DFT results

- rhombohedral Li2NaInCl6 (No. 146), -2.4% biaxial strain parallel to (10-10), zero out-of-plane strain: CAM-B3LYP calculated band gap 8.18 eV
- tetragonal Ga2PN (No. 115): PBEsol calculated band gap 0.00 eV
- cubic WN2 (No. 227): sX-LDA calculated band gap 0.97 eV
- monoclinic TiSnSe4 (No. 12), +1.2% equibiaxial strain in (100): HSE06+D3(BJ) calculated band gap 0.00 eV
- GaAlN2 (R-3m), at 1.5 GPa: TPSSh calculated band gap 3.44 eV
- tetragonal Ti8Pd (No. 139): HSE06 calculated band gap 0.00 eV
- half-Heusler ZrIrSb: MN15-L calculated band gap 1.56 eV [lab value: optical gap = 1.9 eV (diffuse reflectance)]
- tetragonal MnFe2In3 (No. 123): PBEsol+DMFT calculated band gap 0.00 eV